Computed values

r2SCAN+rVV10 run on monoclinic CdNiCl4 (C2/m, No. 12), [010] axis strained uniaxially by +2.4% finished: largest spin moment on one atom = 1.625 μB
PBEsol run on triclinic nickel metavanadate finished: largest spin moment on one atom = 1.377 μB
LDA run on tetragonal MgZnO2 (P4/mmm, No. 123), (001) plane strained biaxially by -0.75% finished: calculated band gap = 1.69 eV [experiment: MgZnO2 (alloy, P63mc): band gap = 4.5 eV (film)]
PBEsol+D3 run on Sb2S3, sheet, -1% biaxial strain in its plane (remark: without LO-TO splitting) finished: highest zone-center phonon frequency = 303 cm⁻¹
PBE run on monoclinic WMn3Co4P4 (Pm, No. 6) finished: density of states within about 0.4 eV of the Fermi level = 0.576 states/eV per atom, spin polarisation near the Fermi level = -9.39 %, largest spin moment on one atom = 2.916 μB
PBE run on rhombohedral MgTl2As2 (R-3m, No. 166) finished: formation energy = -0.08 eV per atom
MACE-MPA-0+D3(BJ) (machine-learned potential) run on monoclinic Sn4S5Se3 (Pm, No. 6), Pm site ordering, fraction of unlike pairs = 54% finished: energy relative to the Pm order with 50% unlike pairs = 0.505 meV/atom
MACE-MPA-0 (machine-learned potential) run on monoclinic Nb5Ti3N8 (P2/m, No. 10), [010] axis strained uniaxially by -3% finished: energy relative to the unstrained cell = 8.086 meV/atom, uniaxial stress, positive in tension = -8.553 GPa
PBE run on monoclinic Cu3Al5 (Pm, No. 6) finished: lattice constant a = 4.580 Å, lattice constant b = 2.793 Å, lattice constant c = 9.206 Å, density = 4.666 g/cm³, mean distance to the nearest neighbour = 2.633 Å, β of the conventional cell = 100.3 °
CHGNet 0.3.0 (machine-learned potential) run on GaAl3O6 (R3), +1.6% biaxial strain in the (0001) plane finished: energy relative to the unstrained cell = 6.038 meV/atom, mean in-plane stress, positive in tension = 6.585 GPa
PBE run on Cs2LiInCl6 (Fm-3m) (remark: without LO-TO splitting) finished: highest zone-center phonon frequency = 260 cm⁻¹ [experiment: Cs2LiInCl6 (R-3m): highest zone-centre phonon = 321 cm⁻¹ (powder, Raman)]
rVV10 run on rhombohedral GeTiCSn (R3m, No. 160) finished: density = 5.175 g/cm³, mean distance to the nearest neighbour = 2.271 Å, lattice constant a = 3.276 Å, lattice constant c = 26.02 Å, mean distance from the Ti site to its 3 nearest neighbours = 1.998 Å
rVV10 run on trigonal CdGe2Br6 (P-3m1, No. 164) finished: mean electron effective mass = 0.33 electron masses
PBEsol run on rhombohedral Al2Ga2NP3 (R3m, No. 160), at 1.5 GPa finished: change in volume = -1.538 %
LDA run on monoclinic AgCuAl3 (P2/m, No. 10) finished: calculated band gap = 0.00 eV
rigid-ion Morse (force field) run on MgO (P42/mnm) finished: elastic constant C11 = 100.2 GPa, elastic constant C12 = 100.8 GPa, elastic constant C13 = 109.4 GPa, elastic constant C33 = 191.0 GPa, elastic constant C44 = 30.72 GPa
PBE run on tin(IV) sulfide, two-dimensional (2D) nanosheet, under an in-plane biaxial strain of +2% finished: ionization potential = 6.94 eV
PBE run on tetragonal VNi9Al2 (P4/mmm, No. 123) finished: largest spin moment on one atom = 0.010 μB
PET-MAD-S 1.6 (machine-learned potential) run on β-Ge3N4 (P63/m), started as P63/m finished: volume = 12.3 Å³ per atom
PBEsol run on cubic Ca3Au8 (Im-3m, No. 229) finished: density of states within about 0.4 eV of the Fermi level = 0.412 states/eV per atom
PBE run on cubic CsRbSnCl6 (F-43m, No. 216) finished: bulk modulus = 9 GPa
r2SCAN run on hexagonal silicon (P63/mmc, No. 194) (remark: without LO-TO splitting) finished: highest zone-center phonon frequency = 261 cm⁻¹ [experiment: Si (Fd-3m): highest zone-centre phonon = 523 cm⁻¹ (298 K, Raman scattering)]
PBEsol run on tetragonal CdZnS2 (P-4m2, No. 115), constrained to the CdZnSe2 lattice finished: bulk modulus = 35 GPa
r2SCAN run on hexagonal Fe3TlSe3 (P63/m, No. 176) finished: density of states within about 0.4 eV of the Fermi level = 0.668 states/eV per atom, spin polarisation near the Fermi level = 1.21 %, largest spin moment on one atom = 2.471 μB